Computed values

Task: estimate the DFT-PBEsol result for a H_i⁰ center in KLuO2 in P63/mmc (32-atom cell).
Answer: maximum host-atom displacement 0.177 Å

Q: What does DFT-PBEsol give for TiPtAuCu in I-4m2 (remark: doubtful: the average over energy may be far from the value at the Fermi level itself, and can even change the other way)?
A: The N(E) within ~0.2 eV of EF is 0.803 states/eV per atom.

Task: estimate the GFN1-xTB (tight binding) result for Sn2Si3Ge in P21.
Answer: mean atomic volume 21 Å3/atom

Q: What does BLYP give for the (100) surface plane of LaRuCoB2 in I-4m2 (11.3 Å film)?
A: The N(E) within ~0.2 eV of EF is 0.549 states/eV per atom.

Task: estimate the rMS-RPBEl result for a Pb_Ga center in UGa3 in Pm-3m (1 in 24) (remark: doubtful: it includes the strain energy of another functional's geometry).
Answer: substitutional energy 0.8 eV

Q: What does PET-OMat-S (machine-learned potential) give for the (001) surface plane of Zr2Pd2Au in Cmcm (9.7 Å film)?
A: The surface energy per unit area is 1.3 J/m².

Task: estimate the TM result for a Ga_i⁰ center in Co2Ga3 in P-3m1 (30-atom cell).
Answer: N(E) within ~0.4 eV of EF 0.616 states/eV per atom

Task: estimate the DFT-PBEsol result for a Zn_Si center (site 4 of 5) in silicon carbide (SiC) in P3m1 (1 in 20).
Answer: substitutional energy 4.3 eV

Q: What does DFT (LDA) give for the (010) surface plane of Rb2CaZn2Se4 in C2/m (4.1 Å film) (remark: doubtful: it includes the strain energy of another functional's geometry)?
A: The surface energy per unit area is 0.4 J/m².

Q: What does BEEF-vdW give for a Ga_Ge center in IrCoGe2 in Fm-3m (1 in 16)?
A: The net spin magnetic moment per cell is 12.41 μ_B and the maximum spin magnetic moment on a single atom is 1.224 μ_B.

Q: What does DFT-HSE06 give for a H_i⁰ center in Zr3Ru2Si4 in C2/m (27-atom cell)?
A: The N(E) within ~0.4 eV of EF is 0.380 states/eV per atom.

Q: What does PET-OMat-S+D3(BJ) (machine-learned potential) give for Ge substituting for Sn in MgPbSnS3 in P3m1 (1 in 4)?
A: The substitutional energy is 0.5 eV.

Measurements on ScTaFe4 (alloy, P63/mmc) find an ordered moment of 0.38 μB (for Fe, 1.5 K, neutron powder diffraction).
Task: estimate the SOGGA result for ScTaFe4 in F-43m.
Answer: N(E) within ~0.4 eV of EF 0.877 states/eV per atom, electron spin polarization in an energy window around EF -6.28 % and maximum spin magnetic moment on a single atom 1.884 μ_B

Q: What does PET-OMAD-S+D3(BJ) (machine-learned potential) give for a N_P center (site 3 of 3) in In3Al2P3Sb2 in Cm (1 in 9)?
A: The substitutional energy is 0.0 eV.

Q: What does DFT-r2SCAN give for the (110) surface of CaMgLa2 in P4mm (10.4 Å film)?
A: The average nearest-neighbour interatomic distance is 3.382 Å, the distance between the top and bottom atomic planes of the slab is 8.110 Å and the min. internuclear distance is 3.326 Å.

Task: estimate the DFT-PBEsol result for Hf5Sb4 in I4/m.
Answer: enthalpy of formation -0.5 eV per atom

Q: What does DFT-PBEsol give for NiCu4 in I4/mmm?
A: The C33 is 220.6 GPa, the C44 is 103.9 GPa, the Poisson's ratio from the Hill-averaged bulk and shear moduli is 0.341, the aggregate compressional wave velocity VP is 5.334 km s⁻¹, the transverse sound velocity vt of the polycrystalline aggregate is 2.623 km s⁻¹ and the Debye temperature derived from elastic moduli is 393.3 K.

Q: What does DFT-r2SCAN give for the (11-20) surface plane of Ni2AgCuIn2 in P3m1 (8.7 Å film)?
A: The N(E) within ~0.2 eV of EF is 0.566 states/eV per atom.

Q: What does DFT-PBEsol give for a Mg_Sn center in D019 Fe3Sn (1 in 6)?
A: The N(E) within ~0.4 eV of EF is 0.732 states/eV per atom, the electron spin polarization in an energy window around EF is -23.31 % and the maximum spin magnetic moment on a single atom is 2.260 μ_B.

Task: estimate the HISS+SOC result for a Va_Co⁰ center in CoGa4Al in I4/mcm (24-atom cell).
Answer: N(E) within ~0.4 eV of EF 0.277 states/eV per atom

Q: What does r2SCAN+SOC give for a Pt_Cu center in Sc3Cu3SiGe2 in P31m (1 in 9) (remark: doubtful: it includes the strain energy of another functional's geometry)?
A: The substitutional energy is -1.3 eV.

Task: estimate the DFT-PBEsol result for the (001) surface plane of CrCo in Pmma (12.9 Å film).
Answer: N(E) within ~0.2 eV of EF 1.168 states/eV per atom

Task: estimate the DFT-HSE06 result for the (100) surface of W2CoPt in I4/mmm (9.4 Å film).
Answer: N(E) within ~0.2 eV of EF 0.669 states/eV per atom

Task: estimate the DFT-r2SCAN result for an Al_Zn center (site 1 of 3) in MgZn3S4 in Cm (1 in 12).
Answer: a-axis lattice constant 14.28 Å, lattice constant b 3.871 Å, cell length c 6.730 Å, average of the 4 shortest interatomic distances from the doping site 2.299 Å and ΔV/V (per-atom volumes) 0.783 %